Calculated properties

YAgOSe (R-3m), (11-20) surface, 5.9 Å film by GGA-PBEsol (remark: doubtful: the cells may differ in a second way, such as a distortion that only some of them made, so their differences needn't come from the stated change) → calculated minimum direct energy gap 1.421 eV
BaLaNO(11-20) (R3m), 5.7 Å thick by HISS → calculated minimum direct energy gap 1.747 eV
Pb5SnS4Se2 (P-3m1), (10-10) surface, 7.3 Å film by r²SCAN → calculated minimum direct energy gap 1.177 eV
monoclinic PbSeO4 by rev-vdW-DF2 → calculated minimum direct energy gap 3.637 eV; vs observed: band gap 4.3 eV (powder, diffuse reflectance)
double perovskite La2ZnPtO6(010), 11.4 Å thick by GGA-PBEsol → calculated minimum direct energy gap 0.523 eV
TeP2O6F2 (P-3), two-dimensional (2D) nanosheet, N = 2 layers by mTASK → calculated minimum direct energy gap 5.327 eV
KNa2Sb, film, in (110) orientation,, about 8 Å thick, with lithium in place of the outermost sodium by GGA-PBEsol → calculated minimum direct energy gap 0.424 eV
BeZnGe2As4 (I-4), (100) surface, 13.8 Å film by HISS → calculated minimum direct energy gap 1.690 eV